Computed values

We ran DD-r2SCANH on gamma-glycine (C₂H₅NO₂) [P3₁] (under 1 GPa pressure) and found that its calculated band-gap energy is 9.47 eV. Measurements on C2H5NO2 (P31) at ambient pressure find an optical gap of 4.86 eV (UV-vis transmission).
When Pt₄Ni₄Ga [I4/mmm] is calculated with r²SCAN, the enthalpy of formation is -0.26 eV atom⁻¹.